- RuSi2Sr (P21/m): hybrid DFT (HSE06) (remark: doubtful: it includes the strain energy of another functional's geometry) formation energy -0.62 eV per atom
- MgHf2Pt4Zn (R-3m), (10-10) surface, 6.5 Å film: hybrid DFT (HSE06) (remark: doubtful: it includes the strain energy of another functional's geometry) surface energy 1.62 J/m²
- InAlPSb (R3m), (11-20) surface, 10.5 Å film: DFT-LDA (remark: doubtful: it includes the strain energy of another functional's geometry) surface energy 0.43 J/m²
- RbBrF2 (R-3m), (11-20) surface, 4.6 Å film: DFT (PBEsol) electron affinity 3.13 eV
- tolbachite (copper dichloride): r2SCAN+D3(BJ) net magnetic moment 0.33 μB per atom
- Ba4Sr4Ca5 (I4/m), (100) surface, 7.4 Å film: DFT (r2SCAN) mean distance to the nearest neighbour 3.984 Å, distance between the film's outermost nuclei 7.045 Å, shortest distance between two atoms 3.767 Å
- Pb2MoO5 (I4mm): r2SCAN+rVV10 calculated band gap 2.59 eV [measured: Pb2MoO5 (C2/m): band gap = 4.25 eV (single crystal, optical absorption edge)]
- AgAuCuSn (P21/m), (001) slab, 10.4 Å film: DFT (r2SCAN) surface energy 0.57 J/m²
- C4FeHgN4S4 (I-4), Se replacing S, 1 in 8: DFT (r2SCAN) (remark: doubtful: it includes the strain energy of another functional's geometry) substitution energy 0.33 eV
- tetragonal Heusler MnRh2Sb, (100) slab, 8.2 Å film: hybrid DFT (HSE06) density of states within about 0.2 eV of the Fermi level 0.310 states/eV per atom, spin polarisation near the Fermi level 5.13 %, largest spin moment on one atom 4.602 μB
- Mn5FeCo6 (Cmmm), neutral Mn vacancy (site 1 of 3), 36-atom cell, from the pure elements: PET-OMat-S (machine-learned potential) formation energy 2.36 eV
- Al2CaCu2 (I4/mmm), neutral Cu vacancy (4-fold site), 30-atom cell, from the pure elements: DFT (PBEsol) formation energy 0.53 eV
- Al5Co2Ta (I4/mmm), (100) slab, 3.9 Å film: PBEsol+SOC work function 4.53 eV
- IrLa6O12 (R-3): HISS calculated gap between filled and empty levels 2.836 eV, largest spin moment on one atom 1.625 μB
- D019 InTi3 (P63/mmc), (10-10) slab, 15.2 Å film: DFT (PBEsol) surface energy 1.85 J/m²
- LiMnPO4 (Cmcm), neutral O vacancy (3-fold site), 28-atom cell, from the pure elements: DFT (PBEsol) (remark: not the ground state) formation energy 4.60 eV
- Nb4WMo5 (P4/mmm): BEEF-vdW density of states within about 0.4 eV of the Fermi level 0.623 states/eV per atom
- Ba4Rh2AgAuN2 (I4/mmm): hybrid DFT (HSE06) density of states within about 0.4 eV of the Fermi level 0.343 states/eV per atom, shear modulus (Hill average) 29.38 GPa, Young's modulus (Hill average) 75.88 GPa, highest zone-centre vibration of the computed cell 747.3 cm⁻¹, energy of mixing from Ba2RhAgN and Ba2RhAuN in the P4/mmm structure -0.121 meV/atom, Poisson's ratio (Hill average) 0.291
- InS2Te (R-3m), (10-10) slab, 6.5 Å film: DFT-LDA (remark: doubtful: it includes the strain energy of another functional's geometry) surface energy 0.57 J/m²
- HfMn2P2 (I4/mmm), (100) slab, 3.8 Å film: hybrid DFT (HSE06) (remark: doubtful: it includes the strain energy of another functional's geometry) surface energy 0.04 J/m²
- PdNi3 (R-3m), (11-20) surface, 3.9 Å film: DFT (PBEsol) density of states within about 0.2 eV of the Fermi level 1.772 states/eV per atom, spin polarisation near the Fermi level -76.81 %, largest spin moment on one atom 0.864 μB
- AlAs3B2 (I-4m2): DFT (PBEsol) formation energy 0.01 eV per atom
- MoGe2O6 (C2/c): DFT (PBEsol) calculated band gap 0.00 eV
- Zr5Sb3 (P63/mcm), neutral Zr interstitial, 32-atom cell, Zr-rich: PET-MAD-S 1.6 (machine-learned potential) formation energy 1.69 eV